Computed values

Task: estimate the r²SCAN result for TlLaMo2O8 (space group I-4).
Answer: average volume per atom 15.4 Å^3/atom

Q: What does r²SCAN give for Al2SiZr (space group #119)?
A: The E_form is -0.46 eV/atom.

Task: estimate the HSE06 result for Be4CdSe8Zn3 (space group #111) (carriers: holes).
Answer: minimum effective mass of holes over all directions at the HSE06 level 0.46 m_e, HSE06 hole effective mass along the heaviest direction 0.71 m_e, assured HSE06 hole DOS effective mass 0.45 m_e, p-type Fermi surface complexity factor calculated with the HSE06 hybrid functional 0.8, assured Nv*K* for holes (HSE06) 0.8 and smallest HSE06 direct gap between the top two valence bands near the band edge 0.14 eV

Q: What does r²SCAN give for a (001)-oriented CsO6Rh3 surface (space group #63)?
A: The E_surf is 0.30 J/m².

Q: What does r²SCAN give for a (10-10)-oriented GaIr3 surface (space group #194)?
A: The E_surf is 1.78 J/m².

Q: What does r²SCAN give for Hf2N10Ti7V (space group #6) (spin-unpolarized)?
A: The theoretical density is 7.40 g/cm^3, the atomization energy per atom is 6.74 eV/atom and the electronic density of states at the Fermi level N(EF) is 0.439 per eV per atom.

Task: estimate the r²SCAN result for Cu8Ga11O24Rb4Sc (space group #10).
Answer: G 61 GPa and Young modulus 161 GPa

Q: What does HSE06 give for As6Li2Si7 (space group #12)?
A: The theoretical E_gap is 1.12 eV.

Q: What does r²SCAN give for FeB2 (space group P213)?
A: The theoretical density is 5.42 g/cm^3, the signed distance to the hull of all other phases (positive above) is 362 meV atom⁻¹, the atomization energy per atom is 5.50 eV/atom and the electronic density of states at the Fermi level N(EF) is 0.23 per eV per atom.

Q: What does HSE06 give for SrGeO3 (space group P-1)?
A: The theoretical direct gap Eg^dir is 5.25 eV.
Experimentally, SrGeO3 (cubic perovskite, Pm-3m) has a smallest direct gap of 3.5 eV.

Q: What does r2SCAN+rVV10 give for Cu2MgNa2Se6Si2 (space group #5)?
A: The net magnetic moment μ is 0.00 μ_B/atom.

Task: estimate the r2SCAN+rVV10 result for PtSSn (space group #29).
Answer: G 69 GPa and Young modulus 177 GPa

Q: What does r2SCAN+U give for Cr2Ni8O11 (space group #2)?
A: The average volume per atom is 9.5 Å^3/atom.

Task: estimate the LDA result for SrRh6SbAs3 (space group P-6m2).
Answer: theoretical density 10.00 g/cm^3 and electronic density of states at the Fermi level N(EF) 0.53 per eV per atom

Task: estimate the r2SCAN+U+rVV10 result for O8TeV2 (space group #147).
Answer: theoretical density 3.83 g/cm^3 and signed distance to the hull of all other phases (positive above) 62 meV atom⁻¹

Task: estimate the r²SCAN result for a (01-13)-oriented BeCu7Sc4 surface (space group #164).
Answer: E_surf 1.62 J/m²